| Formula | Symmetry | Case | Method | Remark | Theoretical band gap [eV] | observed |
|---|---|---|---|---|---|---|
| rhombohedral ZnInPS | R3m, rhombohedral | - | LDA | - | 0.56 | - |
| orthorhombic Zr2S3Se | Pmn2_1, orthorhombic | 2D slab, 4-layer | HSE06+D3 | - | 1.42 | - |
| monoclinic Nb2MnIr3 | P2/m, monoclinic | - | HSE | - | 0.00 | - |
| tetragonal La2ZnIn(110) | P4/mmm, tetragonal | 13.3 Å slab | rev-vdW-DF2 | - | 0.00 | - |
| monoclinic SrCaSnPbTe4 | P2/m, monoclinic | - | r²SCAN0 | - | 2.54 | - |
| Li2TlCl3 | - | (010)-oriented film, slab thickness of about 8 Å, indexed in the ordered cell, Tl atoms nearest the surface replaced with Rb | HSE | - | 5.22 | - |
| hcp Au | P63/mmc | (11-20) surface, 4.3 Å film | HSE03 | - | 0.00 | bulk Au (Fm-3m): band gap 0 eV (a metal, no gap) |
| orthorhombic Mg2HfZr3In2 | Fmmm, orthorhombic | - | HSE | - | 0.00 | - |
| Ba2SrMnS5O | I4mm | - | HSE | - | 0.00 | - |
| tetragonal Zr2FeIn(110) | P4/mmm, tetragonal | 6.7 Å slab | HSE | - | 0.00 | - |
| Rb2Bi2O5 | P1 | - | evGW0@r²SCAN | doubtful: the cells may differ in a second way, such as a distortion that only some of them made, so their differences needn't come from the stated change | 4.00 | - |
| SrBi2O6 | P63/mcm | (10-11) surface, 8.8 Å film | HISS | - | 3.21 | bulk SrBi2O6 (P-31m): optical gap 2.0 eV (diffuse reflectance) |
| Cd4SnS4Se | R3m | (11-20) surface, 7.8 Å film | LDA | - | 0.54 | - |
| monoclinic GeSbTe3 | P2_1/m, monoclinic | - | r²SCAN+rVV10 | - | 0.00 | - |
| monoclinic In2Ga3P2Sb3(010) | Cm, monoclinic | 8.5 Å slab | HSE | - | 1.51 | - |
| In5N2AsSb2 | Cm | (010) surface, 8.0 Å film | r²SCAN | - | 0.70 | - |
| tetragonal HfWO4(100) | I4_1md, tetragonal | 10.2 Å slab | HSE | - | 0.00 | - |
| tetragonal SrAgZnSi2(100) | I-4m2, tetragonal | 8.5 Å slab | r²SCAN | - | 0.00 | - |
| orthorhombic CaVO3(100) | - | 10.6 Å slab | HSE | doubtful | 0.90 | - |
| MgPdGa | Pnma | (100) surface, 8.7 Å film | HSE | - | 0.00 | - |
| hafnium disilicide (HfSi2) | - | (0001)-oriented film, approx. thickness 11 Å, V instead of the outermost Hf | PBEsol+DMFT | - | 0.00 | - |
| LiMnCl3 | R-3 | - | r²SCANh | - | 4.62 | - |
| rhombohedral Th2S2SeH2 | R-3m, rhombohedral | 2D slab, 2-layer | HSE06+D3(BJ) | - | 3.58 | - |
| BaBi2O4 | C2/m | - | HSE06+D3(BJ) | - | 3.75 | - |